According to HSE06, trigonal MgO6Sn2Sr (No. 162) has a theoretical min. direct gap of 5.11 eV and a ρ of 5.03 g/cm³.
At the r²SCAN level, trigonal BCsO4Ti (No. 143) shows a theoretical min. direct gap of 4.52 eV.
According to r²SCAN, chair graphane (CH) has a theoretical min. direct gap of 3.62 eV.
At the HSE06 level, tetragonal NbO6ScTi (No. 77) shows a theoretical min. direct gap of 3.99 eV.
At the HSE06 level, TlBr (Cmcm) shows a theoretical min. direct gap of 2.69 eV. As measured, TlBr (Pm-3m) has a smallest direct gap of 3.05 eV (optical).
According to HSE06, orthorhombic H7IrSr (No. 18) has a theoretical min. direct gap of 4.16 eV.
At the HSE06 level, tetragonal I2Na4O (No. 139) shows a theoretical min. direct gap of 3.74 eV.
According to HSE06, orthorhombic IrPS (No. 31) has a theoretical min. direct gap of 2.91 eV.
At the HSE06 level, Y2SiO4Se (Pbcm) shows a theoretical min. direct gap of 3.64 eV, a ρ of 5.17 g/cm³ and a formation energy with respect to competing phases of 8 meV per atom. Experiment gives it a density of 5.187 g/cm³ (orthorhombic, calculated from X-ray cell).
At the HSE06 level, orthorhombic PbS3Zn2 (No. 31) shows a theoretical min. direct gap of 2.54 eV and a theoretical electronic band gap E_g with SOC included of 2.14 eV.
At the r²SCAN level, rhombohedral Li4MgSb2 (No. 160) shows a theoretical min. direct gap of 1.92 eV.
According to r²SCAN, trigonal Ca10O25V6 (No. 147) (non-spin-polarized) has a theoretical min. direct gap of 2.84 eV.
At the HSE06 level, trigonal F6Na2Pt (No. 150) shows a theoretical min. direct gap of 5.06 eV.
According to HSE06, orthorhombic B2Be3O10Si2 (No. 60) has a theoretical min. direct gap of 8.13 eV.
According to HSE06, orthorhombic Ag2BaTe2 (No. 62) has a theoretical min. direct gap of 1.47 eV.
At the HSE06 level, rhombohedral BeF6Ni (No. 148) shows a theoretical min. direct gap of 3.75 eV and a ρ of 4.00 g/cm³.
At the HSE06 level, monoclinic BBr3O7Pb7 (No. 15) shows a theoretical min. direct gap of 2.85 eV.
At the HSE06 level, rhombohedral CaCdGe2O6 (No. 146) shows a theoretical min. direct gap of 4.33 eV, a ρ of 5.72 g/cm³ and a formation energy with respect to competing phases of 56 meV per atom.
According to HSE06, rhombohedral KScTe2 (No. 166) has a theoretical min. direct gap of 2.24 eV and a ρ of 4.33 g/cm³.
According to HSE06, orthorhombic LiNaPdSe2 (No. 36) has a theoretical min. direct gap of 1.94 eV.
At the HSE06 level, tetragonal La2O2Pt (No. 139) shows a theoretical min. direct gap of 1.37 eV and a ρ of 8.30 g/cm³.
At the r²SCAN level, monoclinic CsLiO4W (No. 9) shows a theoretical min. direct gap of 5.33 eV.
According to HSE06, monoclinic FOSc (No. 12) has a theoretical min. direct gap of 6.52 eV and a ρ of 3.07 g/cm³.
According to HSE06, orthorhombic BF6Lu (No. 62) has a theoretical min. direct gap of 9.78 eV.